Cs2Ga2Se5 (C2/c): calculated and measured properties

### Band gap
| source | value | notes |
|---|---|---|
| GGA-PBE | 2.03 eV | calculated |
| expt. | 2.08 eV | monoclinic, one-dimensional chains with diselenide units, powder, UV/vis diffuse reflectance |